SevenNet-l3i5 (machine-learned potential) run on trigonal InGaAlN3 (space group No. 156) finished: ΔEf = -0.55 eV atom⁻¹
MACE-MPA-0 (machine-learned potential) run on tetragonal Ir2Cu (space group No. 139) (remark: without LO-TO splitting) finished: highest Γ-point phonon frequency = 207 cm^-1
r2SCAN run on tetragonal Ba2SnPbO6 (space group No. 123) finished: a-axis lattice constant = 4.215 Å, unit-cell parameter c = 8.445 Å, density ρ = 7.711 g/cm3, average distance from each atom to its closest neighbor = 2.255 Å, minimum first-shell distance around Ba = 2.949 Å, maximum distance from Ba to its first-shell neighbors = 3.017 Å
PBEsol run on Co3PdB2 (space group Fmm2) finished: magnetic moment = 0.46 μB/atom
EAM (force field) run on cubic ZrPd5 (space group No. 216) finished: longitudinal acoustic velocity (polycrystalline average) = 4.868 km s⁻¹, transverse acoustic velocity vT in polycrystalline form = 2.119 km s⁻¹, ΘD (elastic) = 279.6 K
PBE+D3(BJ) run on monoclinic Se5S (space group No. 5) finished: a-axis lattice constant = 12.17 Å, cell length b = 4.138 Å, unit-cell parameter c = 6.978 Å, density ρ = 4.895 g/cm3, average distance from each atom to its closest neighbor = 2.356 Å, angle β between the conventional lattice vectors a and c = 124.5 deg
r2SCAN run on tetragonal Cd4SnS3Te2 (space group No. 107) finished: a-axis lattice constant = 4.162 Å, unit-cell parameter c = 28.51 Å, density ρ = 6.187 g/cm3, average distance from each atom to its closest neighbor = 2.672 Å, minimum first-shell distance around Te = 2.949 Å, maximum distance from Te to its first-shell neighbors = 2.960 Å
PBE run on trigonal SrGaGeH (space group No. 156), biaxially strained by -2% in the (10-10) plane finished: energy relative to the unstrained structure = 5.747 meV per atom, ⟨σ∥⟩ (tension positive) = -2.118 GPa
PBE run on orthorhombic Ca2OI2 (space group No. 65) (remark: doubtful) finished: hole conductivity effective mass (directional harmonic mean) = 0.510 m₀
PBE run on tetragonal B2AsSb (space group No. 115), biaxially strained by +2% in the (001) plane finished: mean atomic volume = 16.5 Å³/atom
PBEsol run on SnGe2N4 (space group Imma) (remark: doubtful) finished: ΔEf = 0.04 eV atom⁻¹
r2SCAN run on tetragonal CsCdIBr2 (space group No. 123) finished: mean atomic volume = 37.0 Å³/atom
PET-MAD-S 1.6 (machine-learned potential) run on rhombohedral Sr3MgPtO6 (space group No. 167), +1.6% uniaxial strain parallel to [1-100] finished: mean atomic volume = 13.7 Å³/atom [measured: unstrained Sr3MgPtO6 (R-3c): volume = 13.56 Å³/atom (293 K, diffraction)]
PBE+D3(BJ) run on monoclinic VBrCl (space group No. 8), pressurized to 2 GPa finished: mean atomic volume = 20.8 Å³/atom
GLLB-SC run on rock-salt MgS (space group Fm-3m) finished: computed band-gap energy = 5.37 eV
PBE run on tetragonal NaLaTi2O6 (space group No. 123) finished: elastic constant C33 = 310.0 GPa, elastic constant C44 = 81.01 GPa
PBEsol run on HfSeTe, sheet finished: a-axis lattice constant = 3.794 Å, average distance from each atom to its closest neighbor = 2.719 Å, out-of-plane distance between the outermost atoms = 3.339 Å
PBEsol run on SnSi2 (space group Cm) finished: ΔEf = 0.14 eV atom⁻¹
PBE run on monoclinic TiSiO4 (space group No. 5) (remark: doubtful: it includes the strain energy of another functional's geometry) finished: ΔEf = -2.84 eV atom⁻¹
r2SCAN run on orthorhombic BaSnZr2O6 (space group No. 25), biaxially strained by -3.6% in the (010) plane finished: computed smallest valence-to-conduction band gap at the same k-point = 3.416 eV
PBE run on orthorhombic FeCoB2 (space group No. 31), biaxially strained by +2% in the (001) plane finished: magnetic moment = 0.28 μB/atom
PBEsol run on trigonal SnSi5Ge6 (space group No. 156), biaxially strained by +1.5% in the (0001) plane finished: lattice strain perpendicular to the (0001) planes = -0.529 %
PBEsol run on rhombohedral Li2CuAlAs2 (space group No. 160), pressurized to 2.5 GPa finished: mean atomic volume = 16.0 Å³/atom
TPSS run on monoclinic ordered AlAs0.875Sb0.125 (space group No. 6), +2.4% uniaxial strain parallel to [010] finished: electron band mass = 0.31 m₀